Simulation summary

Within DFT-PBEsol, trigonal F6 Ge1 In1 Na1 (space group P312, #149) (at the lattice parameters of NaInSnF6) (remark: without LO-TO splitting) is found to have an ω_max(Γ) of 557 cm⁻¹.

Within hybrid DFT (HSE06), orthorhombic Cs2 O2 Pd1 (space group Cmc21, #36) is found to have an E_form of -0.88 eV per atom.

tetragonal Ag2 Rh1 Zr1 (space group I4/mmm, #139) was studied in DFT (LDA), where its E_form equals -0.39 eV per atom.

Experimentally, unstrained ZnSe0.5Te0.5 (alloy, F-43m) has a band gap of 2.12 eV. Within HSE03, tetragonal Se1 Te1 Zn2 (space group P-4m2, #115) (+1% [001] uniaxial strain) is found to have a calculated Eg (direct) of 1.740 eV.

In experiments on Ga2Te5 (I4/m), the smallest direct gap is 1.36 eV (film, optical absorption corrected for scattering). Ga2Te5 (space group I4/m) (+3.6% shear strain between [001] and [110]) was studied in DD-PBE0+SOC, where its calculated Eg (direct) equals 1.394 eV.

tetragonal Be1 Cd3 S4 (space group I-42m, #121) was studied in PET-OMAD-S (machine-learned potential), where its E_form equals -0.73 eV per atom.

Within TM, Ga2AlIn2Sb5 (space group R3m) (remark: doubtful: the cell isn't fully relaxed) is found to have an E_form of -0.03 eV per atom.

Pb3Si2 (space group R-3m) (on the lattice of Sn3Si2) was studied in DFT (LDA), where its density of electronic states g(E) within roughly 0.2 eV on either side of the Fermi level equals 0.102 states/eV per atom.

orthorhombic In1 Mg2 (space group Immm, #71) was studied in PET-OMat-S (machine-learned potential), where its K0 equals 39 GPa.

MgCd2HgS4 (space group I-42m) was studied in DFT-PBEsol (remark: doubtful), where its static dielectric constant equals 10.7.

tetragonal Al4 Pt1 Rh3 (space group P4/mmm, #123) was studied in MACE-MPA-0 (machine-learned potential) (remark: doubtful: the cell is unstable against strain in DFT), where its K0 equals 195 GPa.

As measured, In0.75Ga0.25P (P63mc) has a band gap of 1.6 eV (nanostructure, 10 K, photoluminescence assigned to band-to-band emission). rhombohedral Ga1 In3 P4 (space group R3m, #160) was studied in hybrid DFT (HSE06), where its calculated Eg (direct) equals 1.285 eV.

Au3TaSe2Te2 (space group Cmm2) was studied in DFT (r2SCAN), where its calculated Eg (direct) equals 1.412 eV.

cubic Bi1 In4 Sb3 (space group P-43m, #215) (+1.6% [001] uniaxial strain) was studied in optB88-vdW, where its strain energy equals 0.775 meV atom⁻¹ and its axial stress under uniaxial loading (tensile positive) equals 0.450 GPa.

tetragonal Hg1 La1 O1 P1 (space group P4/nmm, #129) was studied in DFT (r2SCAN), where its E_form equals -1.78 eV per atom.

Within DFT-PBEsol, Ag3Si (space group Pmm2) is found to have a lowest zone-centre optic mode frequency (negative when imaginary) of 52.22 cm⁻¹.

Within PET-MAD-S 1.6 (machine-learned potential), orthorhombic Ag1 In4 Zn3 Zr4 (space group Imm2, #44) (remark: doubtful: the cell and its end members may not have kept one structure) is found to have a ΔE_mix vs. P63/mmc ZrAgIn and P63/mmc ZrZnIn of 5.783 meV atom⁻¹.

tetragonal Ba1 Rh1 Si3 (space group I4mm, #107) was studied in mBEEF, where its E_form equals -0.47 eV per atom.

tetragonal F4 Nb1 Rb2 (space group I4/mmm, #139) was studied in hybrid DFT (HSE06) (remark: doubtful: it relaxed to a cell whose proportions differ from the given one's by over 8%), where its density of electronic states g(E) within roughly 0.2 eV on either side of the Fermi level equals 0.674 states/eV per atom.

orthorhombic Au1 La1 Si1 Zn2 (space group Imm2, #44) was studied in hybrid DFT (HSE06), where its density of electronic states g(E) within roughly 0.2 eV on either side of the Fermi level equals 0.301 states/eV per atom.

Within hybrid DFT (HSE06), tetragonal As5 Ti4 (space group I4/m, #87) is found to have an E_form of -0.85 eV per atom.

Within DFT (r2SCAN), monoclinic Ba1 Cd1 H6 Ru1 (space group Cm, #8) (remark: without LO-TO splitting) is found to have an ω_max(Γ) of 1917 cm⁻¹.

Within hybrid DFT (HSE06), monoclinic S1 Se2 Te1 W2 (space group Cm, #8) (remark: doubtful: it includes the strain energy of another functional's geometry) is found to have a ΔE_mix vs. P3m1 W2STe3 and P3m1 W2SSe3 of 6.889 meV atom⁻¹.

Within DFT (LDA), Pb2AlTaO6 (space group Fm-3m) is found to have a ν (Hill average) of 0.280, a polycrystalline longitudinal elastic wave velocity vl of 5.791 km s⁻¹, a transverse sound velocity vt of the polycrystalline aggregate of 3.200 km s⁻¹ and a ΘD (elastic) of 467.9 K.

tetragonal Ag2 F1 H2 Rb1 (space group I4/mmm, #139) (at the lattice parameters of RbK2H2F) was studied in DFT (r2SCAN) (remark: without LO-TO splitting), where its ω_max(Γ) equals 1647 cm⁻¹.

Within hybrid DFT (HSE06), GaAl3PAs3 (space group Amm2) is found to have a calculated electronic band gap of 2.04 eV.

Within rVV10, TiNbB4 (space group Pmma) (2 + 2 superlattice) is found to have an atomic volume of 9.0 A^3/atom.

cubic Mg1 Te4 Zn3 (space group P-43m, #215) (under biaxial strain of -1.5% in the (110) plane) was studied in DFT-PBEsol, where its atomic volume equals 28.7 A^3/atom.

orthorhombic Ba1 Cu2 Sb2 Sr1 (space group Imm2, #44) was studied in SevenNet-l3i5 (machine-learned potential), where its Hill shear modulus equals 20.78 GPa, its E_Hill equals 54.09 GPa, its Γ-point frequency of the computational cell's topmost phonon branch equals 155.8 cm⁻¹, its ΔE_mix vs. P63/mmc BaCuSb and P63/mmc SrCuSb equals 3.408 meV atom⁻¹, its ν (Hill average) equals 0.301 and its polycrystalline longitudinal elastic wave velocity vl equals 3.526 km s⁻¹.

thortveitite (scandium disilicate) (space group C2/m, #12) (under biaxial strain of +2.4% in the (001) plane) was studied in DFT-PBEsol, where its calculated electronic band gap equals 4.31 eV.

cubic Cd3 Nd1 (space group Fm-3m, #225) was studied in PBEsol+SOC (remark: not the ground state), where its net spin moment equals 0.87 μ_B/atom.

Within PET-OMat-S (machine-learned potential), ZnSiN2 (space group R-3m) is found to have an E_form of -0.37 eV per atom.